[r2SCAN+rVV10] tetragonal CSe2 in P42/mnm, tetragonal, initialized in the P41212 phase (remark: doubtful: it includes the strain energy of another functional's geometry): energy relative to the P42/mnm phase = -7.84 meV atom⁻¹
[PBEsol] Co4N in Pm-3m, -1% uniaxial strain along [001]: magnetic moment = 1.23 Bohr magnetons per atom
[PBEsol] PbSi7C3Ge5 in R3m, at 8 GPa: N(E) within ~0.4 eV of E_F = 0.145 states/eV per atom
[LDA] tetragonal La2CoGa8 in P4/mmm, tetragonal, -2% [100] uniaxial strain: N(E) within ~0.4 eV of E_F = 0.427 states/eV per atom
[vdW-DF2] trigonal InGa2TeSe2 in P3m1, trigonal, at 0.5 gigapascals (remark: doubtful: the gap is so narrow that the bands may be crossed or inverted): calculated electronic band gap = 0.10 eV
[LDA] cubic MnIr2Sn in Fm-3m, cubic: magnetic moment = 1.20 Bohr magnetons per atom
[r2SCAN] Sb4MnSe8 in R-3m, +0.8% biaxial strain in the (0001) plane: N(E) within ~0.4 eV of E_F = 0.402 states/eV per atom, spin polarisation of the electronic states near the Fermi level = 10.53 %, maximum site-projected spin moment = 4.258 μB, E(ε) − E(0) = 0.823 meV atom⁻¹, mean in-plane normal stress in the tension-positive convention = 0.675 GPa
[PET-OMAD-S (machine-learned potential)] monoclinic Ru7Al3 in C2/m, monoclinic: shear modulus (VRH average) = 94.35 GPa, Hill-averaged Young's modulus = 251.0 GPa, Hill-averaged Poisson ratio = 0.330, longitudinal sound velocity v_l (polycrystalline) = 6.176 km s⁻¹, polycrystalline shear wave velocity = 3.109 km s⁻¹, elastic Debye temperature θ_D = 436.9 K
[rev-vdW-DF2] rhombohedral In2S2Se in R-3m, rhombohedral: density = 5.278 g/cm^3, average distance from each atom to its closest neighbor = 2.628 angstrom, lattice constant a = 3.884 angstrom, unit cell dimension c = 26.92 angstrom, average distance from the In site to its 6 nearest neighbors = 2.743 angstrom
[PBEsol] tetragonal CrCo4Rh2Pd in P-4m2, tetragonal, with the lattice vectors of CrIr4Rh2Pd (remark: doubtful): N(E) within ~0.2 eV of E_F = 1.376 states/eV per atom, spin polarisation of the electronic states near the Fermi level = -62.66 %, maximum site-projected spin moment = 2.385 μB
[r2SCAN+rVV10] monoclinic C2H8FN4O4P in Cc, monoclinic: V/N = 9.0 A^3/atom [experiment: volume = 9.40 Å³/atom (120 K, diffraction)]
[M06-SX] trigonal Hf3PtS8 in P-3m1, trigonal: calculated electronic band gap = 1.78 eV